ordered Sn0.25Ge0.5Si0.25O2 in Pmmm, -1% strain applied along the [010] axis
functional: DFT (PBE)
CBM effective mass: 0.23 m_e

magnesium mercury zinc oxide Mg3HgZn2O6 in Cm
functional: MACE-MPA-0 (machine-learned potential)
G_VRH: 33.39 GPa
aggregate Young's modulus Y (VRH): 90.55 GPa
Hill-averaged Poisson ratio: 0.356
isotropic aggregate VP: 5.320 km s⁻¹
shear sound speed (polycrystalline): 2.516 km s⁻¹
Debye temperature ΘD from the average sound velocity: 357.3 K

gallium bismuth aluminum oxide GaBiAl2O6 in Pm
functional: DFT (PBEsol)
directional harmonic mean hole mass ⟨1/mh*⟩⁻¹: 2.518 m_e

GaAl3N4 in Pm
functional: HSE06 hybrid DFT
computed E_gap: 4.95 eV
experimental value: GaAl3N4 (alloy, P63mc): band gap 5.2 eV (film, doped, 295 K, photoluminescence)

yttrium gallium nitride Y2Ga5N7 in R-3m
functional: DFT-LDA
average volume per atom: 10.6 Å³/atom

magnesium zinc oxide MgZn2O3 in Cmc2_1, (010) in-plane biaxial strain of -2%
functional: DFT (PBE)
strain energy per atom: 5.706 meV per atom
average in-plane normal stress (+ tensile, − compressive): -3.542 GPa

Al2GeSiO7 in Cm
functional: revPBE
computed E_gap: 3.69 eV

Lu2CoIn3 intermetallic in P6_3/mmc, moments aligned ferromagnetically
functional: DFT-LDA
magnetic moment per atom: 0.00 μ_B/atom

LaMnZn2 intermetallic in P4/mmm, (001) in-plane biaxial strain of -0.75%
functional: SevenNet-l3i5 (machine-learned potential)
strain energy per atom: 0.329 meV per atom
average in-plane normal stress (+ tensile, − compressive): -0.376 GPa

wurtzite copper(I) chloride, (0001) biaxial strain, ε∥ = +3%, ε⊥ = 0
functional: GFN1-xTB (tight binding)
computed E_gap: 1.76 eV
experimental value: unstrained CuCl (F-43m): band gap 3.4 eV

PbPSe3 in P2_1/c, constrained to the SnPSe3 lattice
functional: HSE06@PBE
computed E_gap: 2.31 eV
experimental value: unstrained PbPSe3 (monoclinic, P21/c): band gap 1.88 eV (indirect)

Hf3NbO8 in Pm-3m
functional: r2SCAN meta-GGA
average volume per atom: 10.5 Å³/atom

Fe2Co3Ni3 intermetallic in P4mm, ε = -2.25% along [110], all other strain components zero
functional: DFT (PBEsol)
computed E_gap: 0.00 eV

GaAlNP in P3m1
functional: MACE-MPA-0+D3(BJ) (machine-learned potential)
bulk modulus: 93 GPa

Cd2SeTe in R3m, +2% biaxial strain in the (0001) plane
functional: PBE+D3(BJ)
strain energy per atom: 5.580 meV per atom
average in-plane normal stress (+ tensile, − compressive): 1.373 GPa

defect chalcopyrite cadmium gallium selenide, (001) in-plane biaxial strain of -3%
functional: PBEsol+D3(BJ)
computed Eg^dir: 1.354 eV
experimental value: unstrained CdGa2Se4 (I-4): smallest direct gap 2.43 eV (optical absorption)